PW91 run on lanthanum monoselenide, film, in (001) orientation,, approximately 9 Å thick finished: calculated energy gap = 0.00 eV
DFT-PBEsol run on ordered Cd0.2Hg0.2Zn0.6S [#160], (11-20) surface plane, t_film = 7.8 Å finished: calculated energy gap = 1.79 eV
DFT-PBE run on PdAu [#221], (110) surface plane, t_film = 9.1 Å finished: calculated energy gap = 0.00 eV
DFT-PBEsol run on MgZnSe2 [P3m1], (11-20) surface, 8.2 Å film finished: calculated energy gap = 2.39 eV
PBE0@PBE run on YNbO4 [P21], (100) surface, 5.2 Å film finished: calculated energy gap = 5.28 eV; vs expt.: bulk YNbO4 (C2/c): band gap = 4.1 eV (powder, absorption edge and luminescence excitation)
HSE06@PBE run on TaPO5, (100) film, about 10 Å thick (on the ordered crystal's own axes), with S for the outermost O finished: calculated energy gap = 2.82 eV
DFT-PBEsol run on RuPt [#187], (11-20) surface plane, t_film = 8.2 Å finished: calculated energy gap = 0.00 eV
PBE+D3 run on alpha-cristobalite silicon dioxide finished: calculated energy gap = 6.92 eV; vs expt.: SiO2 (hexagonal, P3121): band gap = 8.9 eV (direct)